* ZnVO3 (Cmcm): HSEsol computed energy gap 3.71 eV
* O3-nickel(IV) oxide, ultrathin sheet, 3L: DFT (LDA) computed energy gap 1.00 eV
* trigonal tin nickel selenide (SnNi2Se3) (P-3m1, trigonal), (0001) surface plane, 10.1 Å slab: DFT (r2SCAN) computed energy gap 0.00 eV
* trigonal Li2TeF6 (P312, trigonal): DFT (PBEsol) computed energy gap 3.41 eV
* corundum-type vanadium trioxide(10-11) slab, 7.9 Å slab: hybrid DFT (HSE06) (remark: doubtful) computed energy gap 0.52 eV [measured: bulk V2O3 (C2/c): band gap 0.6 eV (at an unstated temperature)]
* hexagonal Y3NiGa3Sn2 intermetallic (P-62m, hexagonal): DFT (PBEsol) computed energy gap 0.00 eV
* orthorhombic Hg4S3Se (Pmn21, orthorhombic): HSE12 computed energy gap 0.59 eV
* hexagonal Cu3Si (tricopper silicide) (P63/mmc, hexagonal), (0001) surface plane, 10.2 Å slab: hybrid DFT (HSE06) computed energy gap 0.00 eV
* AgZnVO4 (I-4): mBEEF computed energy gap 2.65 eV
* cubic Ta3NbNi16Al4 intermetallic (P-43m, cubic): DFT (r2SCAN) computed energy gap 0.00 eV
* rhombohedral Ta2CSb2 (R-3m, rhombohedral), ultrathin sheet, 2L: HSE06+D3(BJ) computed energy gap 0.00 eV
* hexagonal Mg3Pd intermetallic (P63/mmc, hexagonal), (11-20) surface plane, 9.2 Å slab: DFT (LDA) computed energy gap 0.00 eV